DFT results

When monoclinic C4H3Cl2NS (space group No. 14) (at 3 gigapascals) is calculated with HSE06+D3(BJ), the calculated smallest direct gap is 3.902 eV and the hole mass (harmonic mean over directions) is 1.863 m_e. As measured, SrHfO3 (Pnma) has a band gap of 6.1 eV (film, spectroscopic ellipsometry). When tetragonal perovskite SrHfO3 (+1.5% uniaxial strain parallel to [110]) is calculated with WC, the calculated smallest direct gap is 4.032 eV. When Al2Ti2O7 (space group C2/c) is calculated with mBEEF, the calculated smallest direct gap is 4.151 eV. We ran HSE on tetragonal PbZn4SSe4 (space group No. 119) and found that its calculated smallest direct gap is 2.214 eV. Experiment gives Lu2O3 (Ia-3) a band gap of 5.5 eV. We ran PBEsol+SOC on A-type Lu2O3 (space group P-3m1) and found that its calculated smallest direct gap is 3.733 eV. When trigonal Mg5HgSe3Te3 (space group No. 156) is calculated with HSE, the calculated smallest direct gap is 1.553 eV. When monoclinic BaBiO3 (space group No. 12) (biaxially strained by +3% in the (001) plane) is calculated with SCAN (remark: doubtful: the gap is so narrow that the bands may be crossed or inverted), the calculated smallest direct gap is 1.098 eV. We ran r2SCAN50 on Pb2Ge3Se5 (space group R-3m) and found that its calculated smallest direct gap is 1.849 eV. When monoclinic MgSnP2O8 (space group No. 12) (biaxially strained by -1% in the (010) plane) is calculated with GGA-PBEsol, the calculated smallest direct gap is 2.997 eV. We ran HSE on monoclinic Mg4HgS2Te3 (space group No. 8) (lattice parameters set to Cd4HgS2Te3 values) and found that its calculated smallest direct gap is 1.933 eV. When rhombohedral LiAl2IO6 (space group No. 146) (lattice parameters set to LiNi2IO6 values) is calculated with r²SCAN, the calculated smallest direct gap is 3.649 eV. We ran rSCAN on rhombohedral NaN3 (space group No. 166) and found that its calculated smallest direct gap is 4.841 eV. When monoclinic Cs2K2Zn4Sb3P (space group No. 8) is calculated with HSE12, the calculated smallest direct gap is 1.026 eV. Experiment gives Cu2ZnSiS4 (wurtz-stannite, Pmn21) a smallest direct gap of 3.32 eV (300 K). When wurtzite-kesterite Cu2ZnSiS4 is calculated with HSE, the calculated smallest direct gap is 3.121 eV. We ran DD-r2SCANH on trigonal InSnO3 (space group No. 162) and found that its calculated smallest direct gap is 3.221 eV. When Ba2AuN (space group Cmcm) (-2% biaxial strain in the (001) plane) is calculated with r²SCAN (remark: doubtful: the gap is so narrow that the bands may be crossed or inverted), the calculated smallest direct gap is 0.313 eV.